## antifluorite Mg2Sn, at 2 GPa
CHGNet 0.3.0 (machine-learned potential) results
remark: without LO-TO splitting
ω_max(Γ): 200 cm⁻¹
lab value: Mg2Sn (antifluorite, Fm-3m) at ambient pressure: highest zone-centre phonon 221 cm⁻¹ (ceramic, 300 K, Raman spectroscopy)

## MgAgSb (space group F-43m), +1.2% biaxial strain in the (001) plane
PBEsol results
remark: without LO-TO splitting
ω_max(Γ): 185 cm⁻¹

## NaCuMgTe2 (space group P-4m2)
PET-OMat-S (machine-learned potential) results
remark: without LO-TO splitting
ω_max(Γ): 279 cm⁻¹

## CdHgTe2 (space group P-4m2)
RPBE results
remark: without LO-TO splitting
ω_max(Γ): 124 cm⁻¹

## rock-salt CsF (space group Fm-3m), +3% biaxial strain in the (001) plane
r2SCAN results
remark: without LO-TO splitting
ω_max(Γ): 145 cm⁻¹
lab value: CsF (Fm-3m): highest zone-centre phonon 127 cm⁻¹ (film, far-infrared transmission)

## RuCoPdSi6 (space group I4mm)
MACE-MPA-0 (machine-learned potential) results
remark: without LO-TO splitting
ω_max(Γ): 353 cm⁻¹

## InAlO3 (space group R-3c), on the lattice of YAlO3
PBEsol results
remark: without LO-TO splitting
ω_max(Γ): 690 cm⁻¹

## wurtzite GaN (space group P63mc)
LDA results
remark: without LO-TO splitting
ω_max(Γ): 698 cm⁻¹
lab value: highest zone-centre phonon 692 cm⁻¹ (300 K, inelastic x-ray scattering)

## TiNbWN3 (space group Pm)
MACE-MPA-0 (machine-learned potential) results
remark: without LO-TO splitting
ω_max(Γ): 528 cm⁻¹

## SnGeSe4, sheet, +2.4% biaxial strain in its plane
PET-OMAD-S (machine-learned potential) results
remark: without LO-TO splitting
ω_max(Γ): 263 cm⁻¹

## hcp Li (space group P63/mmc)
PBE+D3 results
remark: without LO-TO splitting
ω_max(Γ): 345 cm⁻¹

## InAlP2 (space group P-4m2), -3% uniaxial strain along [001]
GFN1-xTB (tight binding) results
remark: without LO-TO splitting
ω_max(Γ): 373 cm⁻¹

## NaSnN (space group P63mc), -2% uniaxial strain along [0001]
PBEsol results
remark: without LO-TO splitting
ω_max(Γ): 522 cm⁻¹

## In3PAs2 (space group I-4m2)
SevenNet-l3i5 (machine-learned potential) results
remark: without LO-TO splitting
ω_max(Γ): 310 cm⁻¹

## CoCl2, 2D slab, +2.4% biaxial strain in its plane
PBE results
remark: without LO-TO splitting
ω_max(Γ): 229 cm⁻¹

## B2 CoFe (space group Pm-3m), at 1.5 GPa
EAM (force field) results
remark: without LO-TO splitting
ω_max(Γ): 293 cm⁻¹

## HfNiGe (space group F-43m)
PBEsol results
remark: without LO-TO splitting
ω_max(Γ): 250 cm⁻¹

## AlNbN2 (space group R-3m)
MACE-MPA-0 (machine-learned potential) results
remark: without LO-TO splitting
ω_max(Γ): 704 cm⁻¹

## GaBP2 (space group P3m1), -1% uniaxial strain along [0001]
PET-MAD-S 1.6 (machine-learned potential) results
remark: without LO-TO splitting
ω_max(Γ): 730 cm⁻¹

## TaVS5 (space group I4mm)
PET-MAD-S 1.6 (machine-learned potential) results
remark: without LO-TO splitting
ω_max(Γ): 467 cm⁻¹

## CrBr2 (space group C2/m)
rVV10 results
remark: not the ground state; without LO-TO splitting
ω_max(Γ): 256 cm⁻¹

## HfMo2N3 (space group P-3m1)
PET-OMAD-S (machine-learned potential) results
remark: without LO-TO splitting
ω_max(Γ): 605 cm⁻¹

## Sr2AlVO6 (space group P4/mmm)
PET-OMat-S (machine-learned potential) results
remark: without LO-TO splitting
ω_max(Γ): 683 cm⁻¹

## double perovskite Cs2AgInBr6 (space group Fm-3m), at 1.5 GPa
PET-MAD-S 1.6 (machine-learned potential) results
remark: without LO-TO splitting
ω_max(Γ): 188 cm⁻¹